First-principles data

Calculations on BaAg3In in I4mm with r2SCAN yield a volume of 26 Å³/atom.
With PBEsol, we obtain for Hf2Bi in I4/mmm a volume of 23 Å³/atom.
Calculations on FePdSb4 in P2_1/c with r²SCAN+rVV10 yield a volume of 22 Å³/atom.
Calculations on KMgSbCl6 in P312 with HSE06 yield a volume of 30 Å³/atom.
As measured, YN (Fm-3m) has a volume of 14.65 Å³/atom (diffraction). Calculations on B1 YN with PBEsol yield a volume of 14 Å³/atom.
Calculations on PtNi8 in I4/mmm with MEAM (force field) yield a volume of 11 Å³/atom.
With r²SCAN+D3(BJ), we obtain for Sr4PdAu3Zn4 in Pm a volume of 23 Å³/atom.
As measured, BaZrO3 (Pm-3m) has a volume of 14.73 Å³/atom (diffraction). Calculations on BaZrO3 in Imma with MACE-MPA-0 (machine-learned potential) yield a volume of 15 Å³/atom.
Calculations on Pb4SnS5 in I4/m with PBEsol yield a volume of 25 Å³/atom.
With r2SCAN, we obtain for Mg4Sc3Ag in P4/mmm a volume of 22 Å³/atom.
Calculations on Sr5CaO6 in C2/m with HSE06 yield a volume of 17 Å³/atom.
With PBEsol, we obtain for Sc3RhNi2Si2Ge in Pm a volume of 15 Å³/atom.
Calculations on NbGe in P213 with r²SCAN+SOC yield a volume of 17 Å³/atom.
Calculations on Pt6AgAu3Cu4 in P1 with PBEsol yield a volume of 15 Å³/atom.
With r2SCAN, we obtain for Ag4CuS2 in R-3m a volume of 18 Å³/atom.
With PBEsol, we obtain for CsIBr2 in R-3m a volume of 38 Å³/atom.